{"compound": "Sc₂GeTe", "space_group": "R3m", "method": "MS0", "average volume per atom [Å³ per atom]": 23.6}
{"compound": "Ti₃TaIn₂", "space_group": "P4/mmm", "system": "2.5 GPa", "method": "SCAN+rVV10", "average volume per atom [Å³ per atom]": 17.8}
{"compound": "TiIrBi", "space_group": "F4̄3m", "method": "PET-OMAD-S (machine-learned potential)", "modulus of rigidity (Hill average) [GPa]": 28.88, "Young's modulus E in the Hill approximation [GPa]": 80.45, "elastic stiffness coefficient c11 [GPa]": 168.9, "elastic stiffness coefficient c12 [GPa]": 103.1, "elastic stiffness coefficient c44 [GPa]": 26.46, "ν_H": 0.393}
{"compound": "Hf3NbCN3", "space_group": "Pm-3m", "method": "PET-OMAD-S (machine-learned potential)", "remark": "without LO-TO splitting", "ω_max(Γ) [cm^-1]": 594}
{"compound": "ScPt2Ga", "space_group": "I-4m2", "method": "HISS", "D(E) averaged from about 0.2 eV below to about 0.2 eV above E_F [states/eV per atom]": 0.227, "average v_F [10⁵ m/s]": 9.191}
{"compound": "Be2ZnCdTe4", "space_group": "Pm", "method": "r2SCAN+D3(BJ)-ATM", "computed band-gap energy [eV]": 2.07}
{"compound": "SbSeCl", "space_group": "C2/m", "system": "(100) plane strained biaxially by +2%", "method": "r2SCAN+D3(BJ)", "average volume per atom [Å³ per atom]": 28.2}
{"compound": "In₄NAs₃", "space_group": "Amm2", "system": "(001) plane strained biaxially by -1.5%", "method": "hybrid DFT (HSE06)", "strain-induced change in total energy [meV/atom]": 2.946, "mean in-plane stress (negative in compression) [GPa]": -1.260}
{"compound": "La₄Sc", "space_group": "R3̄m", "system": "2 GPa", "method": "HISS", "average volume per atom [Å³ per atom]": 34.4}
{"compound": "Nb₂IrPt₅", "space_group": "I4/mmm", "method": "DFT (r2SCAN)", "average volume per atom [Å³ per atom]": 15.5}
{"compound": "In₄Al₃P₄As₃", "space_group": "R3m", "method": "PET-MAD-S 1.6 (machine-learned potential)", "orientation-averaged phonon thermal conductivity at 300 K [W/mK]": 20.98, "κ_ph(300 K) perpendicular to the c axis [W/mK]": 24.67, "c-axis lattice thermal conductivity at 300 K [W/mK]": 13.59, "lattice thermal conductivity (κ_xx + κ_yy + κ_zz)/3 at 300 K with one isotope per element [W/mK]": 21.02}
{"compound": "Sn3CuO4", "space_group": "Amm2", "method": "r2SCAN+rVV10", "formation enthalpy [eV atom⁻¹]": -1.18}
{"compound": "TaNb₂Mo₃", "space_group": "P4/mmm", "system": "constrained to the TaW₂Mo₃ lattice", "method": "DFT (r2SCAN)", "D(E) averaged from about 0.2 eV below to about 0.2 eV above E_F [states/eV per atom]": 0.553, "ħω_p (directional average) [eV]": 8.242, "Drude ħω_p (ab-plane component) [eV]": 8.483, "intraband plasma energy for polarisation parallel to the c axis [eV]": 7.737, "product of resistivity and electron mean free path, averaged over directions [10⁻¹⁶ Ω m²]": 6.553, "basal-plane ρλ [10⁻¹⁶ Ω m²]": 6.264}
{"compound": "LaPd₂Sb", "space_group": "R3̄m", "method": "WC", "D(E) averaged from about 0.2 eV below to about 0.2 eV above E_F [states/eV per atom]": 0.398, "average v_F [10⁵ m/s]": 6.144}
{"compound": "BeCd₃Se₂Te₂", "space_group": "Cmm2", "method": "DFT (r2SCAN)", "formation enthalpy [eV atom⁻¹]": -0.62}
{"compound": "KLuO₂", "space_group": "R3̄m", "method": "hybrid DFT (HSE06)", "average volume per atom [Å³ per atom]": 15.4}
{"compound": "ordered Cd₀.₅Hg₀.₅S", "space_group": "C2", "system": "(010) plane strained biaxially by -1.2%", "method": "DFT (PBEsol)", "average volume per atom [Å³ per atom]": 21.6}
{"compound": "RuCuAl", "space_group": "P-3m1", "method": "hybrid DFT (HSE06)", "computed band-gap energy [eV]": 0.00}
{"compound": "LiGaS₂", "space_group": "I4̄2d", "method": "optB88-vdW", "computed lowest direct band-gap energy E_dir [eV]": 2.735, "lab value": "LiGaS2 (Pna21): optical gap 4.02 eV (at 80 K, from a Tauc plot of absorption, on a single crystal)"}
{"compound": "Ti₂Nb₂Ru", "space_group": "R3̄m", "method": "hybrid DFT (HSE06)", "elastic Debye temperature θ_D [K]": 363.2}
{"compound": "NbMo₅W₂", "space_group": "P4̄m2", "method": "hybrid DFT (HSE06)", "computed band-gap energy [eV]": 0.00}
{"compound": "C₃GeSi₆", "space_group": "R3m", "method": "DFT (PBEsol)", "average volume per atom [Å³ per atom]": 13.8}
{"compound": "ordered ZnS₀.₇₅Te₀.₂₅", "space_group": "Amm2", "method": "PET-MAD-S 1.6 (machine-learned potential)", "frequency of the lowest Γ-point optical mode (negative values denote imaginary frequencies) [cm^-1]": 53.97}
{"compound": "ordered In₀.₆Al₀.₄Sb₀.₄As₀.₆", "space_group": "R3m", "system": "+1% strain applied along the [11̄00] axis", "method": "r2SCAN0+SOC", "computed band-gap energy [eV]": 0.85}
{"compound": "Y₂ZnGa₃", "space_group": "P3m1", "method": "optB88-vdW", "D(E) averaged from about 0.2 eV below to about 0.2 eV above E_F [states/eV per atom]": 0.517}
{"compound": "ordered K₀.₅Rb₀.₅NaCdTe₂", "space_group": "C222", "method": "AM05", "conduction-band effective mass [m₀]": 0.15}
{"compound": "Ra₂LaSbO₆", "space_group": "R3̄", "system": "+1.5% uniaxial deformation along [112̄0], cell otherwise fixed", "method": "hybrid DFT (HSE06)", "computed lowest direct band-gap energy E_dir [eV]": 5.436}
{"compound": "K2SnBrI3", "space_group": "Immm", "method": "DFT-LDA", "remark": "doubtful: it includes the strain energy of another functional's geometry", "formation enthalpy [eV atom⁻¹]": -1.33}
{"compound": "CuAgCoBr₄", "space_group": "I4̄", "system": "+3% uniaxial deformation along [110], cell otherwise fixed", "method": "DFT (PBEsol)", "magnetic moment per atom [μB/atom]": 0.43}
{"compound": "ScNiRh₂B₂", "space_group": "Cccm", "method": "PBEsol+DMFT", "computed band-gap energy [eV]": 0.00}
{"compound": "HfPd2", "space_group": "Fmmm", "method": "DFT (r2SCAN)", "cell parameter a [angstrom]": 4.816, "b-axis lattice constant [angstrom]": 4.820, "lattice parameter c [angstrom]": 8.703, "crystallographic density D_x [g/cm^3]": 12.87, "average nearest-neighbor distance [angstrom]": 2.787, "mean interatomic distance between hafnium and its 10 nearest neighbouring atoms [angstrom]": 2.820}
{"compound": "AgZn₂BO₄", "space_group": "I4̄2m", "method": "DFT (PBEsol)", "remark": "without LO-TO splitting", "ω_max(Γ) [cm^-1]": 871}